DFT results

Formula & Symmetry & System & Method & Mean atomic volume [Å^3/atom] & experiment \\
\hline
Pt & Fm3̄m & at 10 GPa & PBE & 15 & Pt (Fm-3m) at ambient pressure: volume = 15.09 Å³/atom (diffraction) \\